According to DFT-PBE, wurtzite GaSb has a volume of 30.0 Å³ per atom. According to DFT-PBEsol, GaAlN2 [P3m1] (+1% biaxial strain in the (0001) plane) has a volume of 11.1 Å³ per atom. At the GFN1-xTB (tight binding) level, GeSi7 [Amm2] (at 1.5 GPa) shows a volume of 21.9 Å³ per atom. According to DFT-r2SCAN, BeLu$_2$P$_2$S [P$\bar{6}$m2] has a volume of 23.6 Å³ per atom. At the rigid-ion Morse (force field) level, ordered Sn$_{0.25}$Si$_{0.75}$O$_2$ [R3m] (under 7.5 GPa pressure) shows a volume of 18.5 Å³ per atom. According to DFT-PBEsol, BaYCuCoO5 [P4mm] (+1% uniaxial strain along [100]) has a volume of 12.0 Å³ per atom. According to DFT-PBEsol, NiSi$_2$Ta [Pmm2] has a volume of 13.6 Å³ per atom. At the GFN1-xTB (tight binding) level, wurtzite InAs [P63mc] shows a volume of 28.1 Å³ per atom. In the lab, InAs (F-43m) shows a volume of 27.79 Å³/atom (diffraction). According to DFT-PBEsol, β-quartz GeO$_2$ has a volume of 16.4 Å³ per atom. In the lab, GeO2 (P42/mnm) shows a volume of 9.26 Å³/atom (diffraction). According to PET-OMAD-S+D3(BJ) (machine-learned potential), ordered GaTe$_{0.25}$Se$_{0.5}$S$_{0.25}$ [R3m] (+4.5% (0001) biaxial strain) has a volume of 24.7 Å³ per atom. At the PET-OMat-S (machine-learned potential) level, ordered Hf$_{0.5}$Zr$_{0.5}$Mo$_2$N$_3$ [R3] (+0.8% (0001) biaxial strain) shows a volume of 10.9 Å³ per atom. At the DFT-PBEsol level, ordered In$_{0.8}$Al$_{0.2}$Sb [Cm] shows a volume of 33.5 Å³ per atom.